First-principles data

Na2PdC2 [P-3m1], B substituting for C, 1 in 12 by SevenNet-0 (machine-learned potential) => energy of substitution 0.93 eV
ordered Hf$_{0.5}$Zr$_{0.5}$C [P4/mmm], (110)-oriented surface, 4.6 Å thick by GGA-PBE (remark: doubtful: it includes the strain energy of another functional's geometry) => γ$_{surf}$ 1.74 J m-2
ordered SnSi$_{1.5}$Ge$_{1.5}$C [R3m] by SevenNet-l3i5 (machine-learned potential) (remark: doubtful: it relaxed to a cell whose proportions differ from the given one's by over 8%) => bulk elastic modulus 84 GPa
La$_3$Mg, (111) film, roughly 9 Å in thickness, outermost La sites occupied by Ti by GGA-PBEsol => mean nearest-neighbour distance 2.940 angstrom, thickness excluding van der Waals radii 5.394 angstrom, distance from a substituted site to the nearest host atom in the film 2.844 angstrom
alpha-PbO2-type GeO2 [Pbcn] by rigid-ion Morse (force field) => average volume per atom 9.3 Å^3/atom [observed: GeO2 (P42/mnm): volume = 9.21 Å³/atom (diffraction)]
L10 PdPt [P4/mmm] by GGA-PBE (remark: doubtful) => DOS within ~0.4 eV of E$_F$ 1.566 states/eV per atom, alloy formation energy referenced to the Fm-3m phases of palladium and platinum -34.15 meV/atom
In$_4$Ga$_2$P$_3$As$_3$ [Cm], neutral antisite gallium on the indium sublattice (site 3 of 4), supercell of 36 atoms by PBE0@PBE => calculated largest energy gap near the Fermi level 1.644 eV, calculated E$_{LUMO}$ − E$_{HOMO}$ 1.644 eV
SnSi$_5$ [P-3m1] by GGA-PBEsol => DOS within ~0.4 eV of E$_F$ 0.102 states/eV per atom
β-LiPb [Pm-3m], (110) surface, 7.6 Å film by PBE+SOC (remark: doubtful) => DOS within ~0.2 eV of E$_F$ 0.350 states/eV per atom
geikielite (MgTiO3) [R-3] by GGA-PBEsol => calculated bandgap energy 3.48 eV [observed: band gap = 3.7 eV (geikielite)]
ordered AlSb$_{0.5}$P$_{0.5}$ [R3m], (11-20)-oriented surface, 8.2 Å thick by HSE06 hybrid DFT => ionization potential 5.55 eV
In$_3$P$_2$Sb [Imm2], (010)-oriented surface, 13.1 Å thick by HSE06 hybrid DFT => calculated direct band gap 1.014 eV
CdH$_2$ [Fm-3m], (111)-oriented surface, 14.6 Å thick by GGA-PBEsol (remark: doubtful: it includes the strain energy of another functional's geometry) => γ$_{surf}$ -0.15 J m-2
Al$_6$As [R-3m], germanium substitutional on aluminum (next to 5 Al and 1 As), dopant: Ge, 2.08% by GGA-PBE (remark: doubtful: the average over energy may be far from the value at the Fermi level itself, and can even change the other way) => DOS within ~0.4 eV of E$_F$ 0.319 states/eV per atom
TiFe [Pm-3m], (110) surface, 12.4 Å film by r2SCAN+rVV10 => workfunction 4.63 eV
MnBi [P63/mmc], (10-10) surface, 14.9 Å film by GGA-PBE => workfunction 4.28 eV